Benchmark for zeta-CoZn13

Volume. Calculations give 13.63 Å³/atom with PBEsol, 13.78 Å³/atom with HSEsol, 14.38 Å³/atom with HSE06, 14.45 Å³/atom with MACE-MPA-0 (machine-learned potential), 13.81 Å³/atom with r2SCAN, 12.72 Å³/atom with LDA and 14.6 Å³/atom with SevenNet-l3i5 (machine-learned potential). Measurements give 14.32 Å³/atom (diffraction).